| Formula | Space group | Case | Functional | Remark | Result | experiment |
|---|---|---|---|---|---|---|
| W-Ta compound W2Ta3 | Fmmm | - | LDA | - | density of states within about 0.2 eV of the Fermi level 0.839 states/eV per atom | - |
| Fe-Co-Ni compound Fe8Co5Ni3 | P2/m | (001) biaxial strain, ε = +0.8% | PBEsol | - | net moment 2.06 μB per atom | - |
| barium zirconium titanium oxide Ba3ZrTi2O9 | P4/mmm | with the lattice vectors of Pb3ZrTi2O9 | r2SCAN | - | mean distance to the nearest neighbour 2.144 Å; mean distance from the Ba site to its 12 nearest neighbours 2.844 Å | - |
| w-boron nitride | P63mc | (0001) biaxial strain, ε = -3% | PBE | - | volume 5.6 Å³ per atom | unstrained BN (F-43m): volume = 5.91 Å³/atom (diffraction) |
| iron palladium boride FePdB2 | I-4m2 | - | PET-OMat-S (machine-learned potential) | - | lowest optical phonon at the zone centre (negative if imaginary) 110.9 cm⁻¹ | - |
| gallium aluminum antimonide GaAlSb2 | P2/m | - | PET-OMat-S (machine-learned potential) | - | bulk modulus 43 GPa | - |
| lithium manganese indium antimonide LiMn6In3Sb3 | P-6m2 | - | PBE | - | density of states within about 0.4 eV of the Fermi level 0.629 states/eV per atom; spin polarisation near the Fermi level -21.55 %; largest spin moment on one atom 2.759 μB | - |
| AlB4N5 | Fmm2 | - | PBE+D3(BJ) | - | hole mass (harmonic mean over directions) 1.278 m_e | - |
| magnesium manganese oxide Mg3Mn4O7 | Immm | -3.6% (100) biaxial strain, out-of-plane dimension fixed | PET-OMat-S (machine-learned potential) | - | energy relative to the unstrained cell 31.99 meV/atom; mean in-plane stress, positive in tension -14.28 GPa | - |
| Li-Al-Pt-Sn compound LiAlPtSn | F-43m | with the lattice vectors of LiMgPtSn | LDA | - | bulk modulus 99 GPa | - |
| GeSe2 | - | sheet, +3.2% biaxial strain in its plane | revTPSS | doubtful: the gap is so narrow that the bands may be crossed or inverted | calculated band gap 0.11 eV | - |
| NbSeTe | P-6m2 | - | rev-vdW-DF2 | - | energy of formation -0.63 eV per atom | - |